At the r2SCAN+D3(BJ)-ATM level, KNaTl2O2 [Cm, monoclinic] (remark: without LO-TO splitting) shows a highest phonon wavenumber at q = 0 (without LO–TO splitting) of 368 cm-1. At the DFT-r2SCAN level, ScCdGaAl [Pmmm, orthorhombic] (remark: without LO-TO splitting) shows a highest phonon wavenumber at q = 0 (without LO–TO splitting) of 292 cm-1. At the DFT-PBEsol level, Sc2Ni2Pb [Immm, orthorhombic] (remark: without LO-TO splitting) shows a highest phonon wavenumber at q = 0 (without LO–TO splitting) of 266 cm-1. At the DFT-PBEsol level, MoVC [Cmmm] (remark: without LO-TO splitting) shows a highest phonon wavenumber at q = 0 (without LO–TO splitting) of 769 cm-1. At the DFT-r2SCAN level, ordered Sc0.5Al0.5N [P-4m2, tetragonal] (at 2 GPa) (remark: without LO-TO splitting) shows a highest phonon wavenumber at q = 0 (without LO–TO splitting) of 677 cm-1. At the DFT-PBEsol level, TbRu2B2 [I4/mmm, tetragonal] (on the lattice of TbFe2B2) (remark: without LO-TO splitting) shows a highest phonon wavenumber at q = 0 (without LO–TO splitting) of 537 cm-1. At the BEEF-vdW level, CdSn2As2 [R-3m] (remark: without LO-TO splitting) shows a highest phonon wavenumber at q = 0 (without LO–TO splitting) of 167 cm-1. At the DFT-PBEsol level, Rb2ZnGeS4 [I-42m, tetragonal] (on the lattice of Rb2ZnGeSe4) (remark: without LO-TO splitting) shows a highest phonon wavenumber at q = 0 (without LO–TO splitting) of 369 cm-1. According to DFT-r2SCAN, Cu2SiS3 [Cmc21, orthorhombic] (-2% biaxial strain in the (001) plane) (remark: without LO-TO splitting) has a highest phonon wavenumber at q = 0 (without LO–TO splitting) of 572 cm-1. At the DFT-PBEsol level, InGaBSb3 [Cm, monoclinic] (remark: without LO-TO splitting) shows a highest phonon wavenumber at q = 0 (without LO–TO splitting) of 535 cm-1. According to HSE06+D3, PbCdBr2I2 [C2/m, monoclinic] (+1.12% shear strain between [010] and [001]) (remark: without LO-TO splitting) has a highest phonon wavenumber at q = 0 (without LO–TO splitting) of 134 cm-1. At the DFT-HSE06 level, Na4CsI5 [Immm] (remark: without LO-TO splitting) shows a highest phonon wavenumber at q = 0 (without LO–TO splitting) of 153 cm-1. According to HSEsol, Al2In2PAsSb2 [Fmm2] (-1% uniaxial strain along [100]) (remark: without LO-TO splitting) has a highest phonon wavenumber at q = 0 (without LO–TO splitting) of 383 cm-1. At the SevenNet-0 (machine-learned potential) level, CdZn4S4Se [I-4m2, tetragonal] (remark: without LO-TO splitting) shows a highest phonon wavenumber at q = 0 (without LO–TO splitting) of 284 cm-1. At the DFT-r2SCAN level, Sc2Zr2CoNiZn2 [I4mm, tetragonal] (at 8 GPa) (remark: without LO-TO splitting) shows a highest phonon wavenumber at q = 0 (without LO–TO splitting) of 285 cm-1. At the SevenNet-l3i5 (machine-learned potential) level, Li5HBr3F [Cm, monoclinic] (remark: without LO-TO splitting) shows a highest phonon wavenumber at q = 0 (without LO–TO splitting) of 1003 cm-1. According to DFT-r2SCAN, BaBiO2I [I4mm, tetragonal] (+4.5% shear strain between [100] and [001]) (remark: without LO-TO splitting) has a highest phonon wavenumber at q = 0 (without LO–TO splitting) of 402 cm-1. According to DFT-PBEsol, Y2VSbO8 [I-4m2, tetragonal] (remark: without LO-TO splitting) has a highest phonon wavenumber at q = 0 (without LO–TO splitting) of 876 cm-1. At the DFT-r2SCAN level, Ga2BP3 [Cmc21, orthorhombic] (+0.75% uniaxial strain along [010]) (remark: without LO-TO splitting) shows a highest phonon wavenumber at q = 0 (without LO–TO splitting) of 690 cm-1. At the DFT-PBEsol level, Na3HF2 [P-3m1, trigonal] (remark: without LO-TO splitting) shows a highest phonon wavenumber at q = 0 (without LO–TO splitting) of 871 cm-1. At the DFT-r2SCAN level, B2 CoGa (+2% uniaxial strain along [001], other dimensions held) (remark: without LO-TO splitting) shows a highest phonon wavenumber at q = 0 (without LO–TO splitting) of 236 cm-1. According to SevenNet-l3i5 (machine-learned potential), PtPd6Ag [Fm-3m, cubic] (remark: without LO-TO splitting) has a highest phonon wavenumber at q = 0 (without LO–TO splitting) of 184 cm-1. Experimentally, unstrained GaSe (hexagonal layered (beta), P63/mmc) has a highest zone-centre phonon of 306.4 cm⁻¹ (single crystal, Raman scattering). At the PET-OMat-S+D3(BJ) (machine-learned potential) level, β-gallium monoselenide (-1.5% uniaxial strain along [1-100]) (remark: without LO-TO splitting) shows a highest phonon wavenumber at q = 0 (without LO–TO splitting) of 303 cm-1. At the DFT-PBEsol level, Cs2MoF5 [P4/mmm, tetragonal] (+0.75% biaxial strain in the (001) plane) (remark: not the ground state; without LO-TO splitting) shows a highest phonon wavenumber at q = 0 (without LO–TO splitting) of 499 cm-1. At the PET-OMat-S (machine-learned potential) level, K2NiF4-type calcium orthosilicate (+2% biaxial strain in the (100) plane) (remark: without LO-TO splitting) shows a highest phonon wavenumber at q = 0 (without LO–TO splitting) of 740 cm-1. According to DFT-PBEsol, InBiO4 [P2/c, monoclinic] (remark: without LO-TO splitting) has a highest phonon wavenumber at q = 0 (without LO–TO splitting) of 638 cm-1. At the DFT-r2SCAN level, Cr3Al [Pm-3n, cubic] (remark: without LO-TO splitting) shows a highest phonon wavenumber at q = 0 (without LO–TO splitting) of 428 cm-1. At the GAM level, CdHgSTe [Pmm2, orthorhombic] (-0.8% biaxial strain in the (001) plane) (remark: without LO-TO splitting) shows a highest phonon wavenumber at q = 0 (without LO–TO splitting) of 230 cm-1. At the DFT-PBEsol level, Hf3TaN3 [R3m, rhombohedral] (on the lattice of Hf3ZrN3) (remark: without LO-TO splitting) shows a highest phonon wavenumber at q = 0 (without LO–TO splitting) of 557 cm-1. According to DFT-PBEsol, ScZn2In [P4/mmm, tetragonal] (remark: without LO-TO splitting) has a highest phonon wavenumber at q = 0 (without LO–TO splitting) of 243 cm-1. At the DFT-PBEsol level, Ti4NbC4 [I4/m, tetragonal] (remark: without LO-TO splitting) shows a highest phonon wavenumber at q = 0 (without LO–TO splitting) of 673 cm-1. At the DFT-r2SCAN level, VAs4 [C2/c, monoclinic] (remark: without LO-TO splitting) shows a highest phonon wavenumber at q = 0 (without LO–TO splitting) of 308 cm-1.